VCa₂O₃ in No. 71 by PBEsol+U+SOC → net magnetic moment μ 0.0 μB/atom
In₄NAs₂P in No. 156 by HSE06 → formation energy per atom -0.1 eV per atom
KNaTl2I4 in P2/m, +1.5% uniaxial strain along [100] by r²SCAN → lowest zone-centre optic mode frequency (negative when imaginary) 22.18 cm-1, ε∞ (isotropic average) 3.858, long-wavelength refractive index n∞ averaged over polarisation directions 1.964
AuFr₄Br₃ in No. 65 by PBEsol → me* 0.53 m0
PdSeO₃ in No. 11, (001) in-plane biaxial strain of -0.8% by rVV10 → mean atomic volume 15 Å³/atom; vs experiment: unstrained PdSeO3 (P21/m): volume = 15.14 Å³/atom (193 K, diffraction)
PdRuO₄ in No. 65 by HSE06 (remark: doubtful: the run may have ended in a false, metastable or unconverged electronic or spin state) → D(E) averaged from about 0.4 eV below to about 0.4 eV above EF 0.217 states/eV per atom
WPt2 in Cmcm by LDA → mean atomic volume 15 Å³/atom
HfCrAs₂ in No. 164 by HSE06 → theoretical band gap 0.0 eV
ordered MgS₀.₈Te₀.₂ in No. 119, (001) in-plane biaxial strain of +0.75% by PBEsol (remark: without LO-TO splitting) → maximum zone-center phonon frequency (no LO-TO splitting) 374 cm-1
α-VSr₂O₄ by r²SCAN (remark: without LO-TO splitting) → maximum zone-center phonon frequency (no LO-TO splitting) 568 cm-1; vs experiment: highest zone-centre phonon = 612 cm⁻¹ (tetragonal K2NiF4-type, ceramic, 13 K, infrared reflectivity)
AlAg₆Zn in No. 187 by PBEsol → formation energy per atom -0.1 eV per atom
Al₃GaBAs₅ in No. 160, biaxially strained by -2.25% in the (0001) plane, cell otherwise fixed by PET-OMat-S (machine-learned potential) (remark: without LO-TO splitting) → maximum zone-center phonon frequency (no LO-TO splitting) 637 cm-1
AgYCaSrSe₄ in No. 10 by r²SCAN+D3(BJ)-ATM → ε∞ (isotropic average) 6.141, long-wavelength refractive index n∞ averaged over polarisation directions 2.478
TiZrHf₂N₄ in No. 187 by PBEsol → lowest zone-centre optic mode frequency (negative when imaginary) 89.59 cm-1, basal-plane ρe-ph at 300 K 30.34 μΩ·cm, ρc (phonon-limited, 300 K) 10.49 μΩ·cm, EPC constant λ 0.363, electronic MFP λe (T = 300 K) 8.554 nm
AlAgNiCo in No. 25 by PBEsol → mean atomic volume 13 Å³/atom
LuF₃ in No. 221, starting from the Pm-3m structure by r²SCAN+D3(BJ)-ATM → theoretical band gap 6.7 eV
Cd3SSe2 in I-4m2 by LDA → theoretical band gap 0.5 eV
Pd₃Cu₃V₂ in No. 21 by mBEEF (remark: not the ground state) → net magnetic moment μ 0.6 μB/atom
ZnNiSr₂N in No. 123 by HSE06 → mean atomic volume 21 Å³/atom
KLiMgTe2 in P3m1 by PBEsol → bulk modulus K 23 GPa
NbTi₃N₂ in No. 44 by PBEsol → vt (polycrystal) 3.967 km/s, elastic-constant Debye temperature TD 567.2 K
Hf5Sc3In in Fmm2 by r²SCAN-L → D(E) averaged from about 0.4 eV below to about 0.4 eV above EF 1.247 states/eV per atom, mixing energy relative to Sc₈In and Hf₈In in the I4/mmm structure 42.58 meV atom⁻¹
ZnVF6 in P312 by PBEsol → vt (polycrystal) 2.277 km/s, elastic-constant Debye temperature TD 335.5 K
B₄AsP₃ in No. 8 by GFN1-xTB (tight binding) → mean atomic volume 12 Å³/atom